Simulation summary

formula, space group, system, theory, volume [Å³/atom], lab value
θ-Al2O3, C2/m, +0.8% uniaxial strain along [100], PET-OMAD-S (machine-learned potential), 9.5, unstrained Al2O3 (C2/m): volume = 9.37 Å³/atom (diffraction)